Task: estimate the MACE-MPA-0 (machine-learned potential) result for Al₃As₂P [#44].
Answer: volume per atom 22.4 Å³ per atom

Q: What does r2SCAN+D4 give for an atomically thin sheet of Sb₂SeTe₂ [#160] (3 layers thick) (remark: doubtful)?
A: The E_vac − E_CBM is 5.16 eV.

As measured, BN (hexagonal layered, P63/mmc) has a smallest direct gap of 6.36 eV (film, 300 K, photocurrent excitation spectroscopy).
Q: What does HSE06@PBE give for the (11-20) surface of w-BN [P63mc] (7.7 Å film)?
A: The calculated smallest direct gap is 5.728 eV.

Task: estimate the DFT (PBE) result for the (112̄0) face of AsGa₂N [#160] (5.5 Å slab).
Answer: specific surface energy 0.39 J m-2

Task: estimate the vdW-DF-C09 result for a neutral P vacancy (site 3 of 3) in TaNb3P4 [C2] (32-atom cell, from the pure elements) (remark: doubtful: it includes the strain energy of another functional's geometry).
Answer: defect formation energy 4.77 eV

Task: estimate the DFT (PBE) result for CuMn₃N [#166] (remark: not the ground state).
Answer: net magnetization 1.00 μ_B/atom

Task: estimate the DFT (PBE) result for Al₈CoCuRu₂ [#123].
Answer: bulk modulus B0 118 GPa

Task: estimate the DFT (PBEsol) result for the (112̄0) face of L11 CuNi (6.2 Å slab).
Answer: specific surface energy 2.42 J m-2

Task: estimate the DFT (PBEsol) result for the (010) face of AgGaSSe [#9] (12.3 Å slab).
Answer: VBM depth below vacuum 5.75 eV

Q: What does DFT (PBEsol) give for Al_Si in a sheet of CO₂Si₂ (site fraction 1/8)?
A: The separation of the outermost nuclei along the surface normal is 4.034 angstrom, the avg. dopant–NN distance (4 neighbors) is 1.881 angstrom and the change in the in-plane area per atom is -0.343 %.

Q: What does DFT (PBEsol) give for the (112̄0) face of GeSn [#156] (film thickness: 4.3 Å, termination: H)?
A: The slab thickness between the outermost non-H nuclei is 2.375 angstrom and the closest contact distance among atoms other than hydrogen is 2.440 angstrom.

Task: estimate the DFT (PBEsol) result for In2Sn [C2/m].
Answer: average DOS within approximately ±0.2 eV of the Fermi level 0.502 states/eV per atom and average vF 11.66 10⁵ m/s